Calculated properties

* B2 ZnTm: r2SCAN+D3 E_form -0.40 eV/atom
* CsPbI2Br [Pnma]: BEEF-vdW E_form -1.18 eV/atom
* rhombohedral bismuth triselenide: optB86b-vdW E_form -0.39 eV/atom [expt.: formation enthalpy = -139 kJ/mol (at 298 K, by electromotive force measurements)]
* orthorhombic CdHgSBr [Cmmm, No. 65]: HSEsol E_form -0.31 eV/atom
* FeSi-type AlPt: HSEsol E_form -1.23 eV/atom [expt.: formation enthalpy = -47.95 kcal/mol (298 K)]
* trigonal Bi4GeTe7 [P-3m1, No. 164]: vdW-DF-cx E_form -0.20 eV/atom [expt.: formation enthalpy = -231.7 kJ/mol (298 K, EMF)]
* C14 ScFe2 [P63/mmc]: BEEF-vdW, with its ensemble's spread E_form -0.24 eV/atom
* bertrandite Be4Si2O9H2: SCAN E_form -2.71 eV/atom
* monoclinic EuK2GeSe5 [P21/c, No. 14]: r2SCANh E_form -1.23 eV/atom
* huntite-type gadolinium iron borate: B3LYP E_form -2.49 eV/atom
* red bronze Mo3KO9: B3LYP E_form -2.15 eV/atom
* OsO2 [P42/mnm], on the r2SCAN structure: RPA E_form -0.94 eV/atom [expt.: formation enthalpy = -70.4 kcal/mol (298 K)]
* witherite (barium carbonate) [Pnma, No. 62]: BEEF-vdW E_form -2.33 eV/atom [expt.: formation enthalpy = -1213 kJ/mol (witherite)]
* orthorhombic Dy2Ba3P4S16 [Pbcn, No. 60]: r2SCANh E_form -1.42 eV/atom
* orthorhombic RbYTe2O6 [Pnma, No. 62]: vdW-DF2 E_form -2.11 eV/atom
* half-Heusler LuPtBi [F-43m]: OFR2 E_form -1.04 eV/atom
* orthorhombic Ba4B11O20F [Cmc21, No. 36]: r2SCAN meta-GGA E_form -2.88 eV/atom
* millerite (nickel monosulfide) [R3m, No. 160]: r2SCANh E_form -0.55 eV/atom [expt.: formation enthalpy = -82 kJ/mol (millerite, 298.15 K)]
* CrB-type NiPr: DFT (PBE) E_form -0.28 eV/atom [expt.: formation enthalpy = -56.2 kJ/mol (by direct synthesis calorimetry)]
* 1T-TiTe2 [P-3m1]: vdW-DF2 E_form -0.66 eV/atom [expt.: formation enthalpy = -50.9 kcal/mol]
* Laves phase Bi2Rb: HSEsol E_form -0.32 eV/atom
* TlSe-type thallium monosulfide: r2SCAN+D4 E_form -0.34 eV/atom [expt.: formation enthalpy = -52.72 kJ/mol, or -0.2732 eV/atom (298 K)]
* orthorhombic dirhenium heptoxide [P212121, No. 19]: vdW-DF-cx E_form -1.56 eV/atom [expt.: formation enthalpy = -298.4 kcal/mol (298 K)]
* tetragonal CsO2 [I4/mmm]: r2SCAN+D4 E_form -0.97 eV/atom [expt.: formation enthalpy = -286.2 kJ/mol, or -0.9888 eV/atom (single crystal, 298 K)]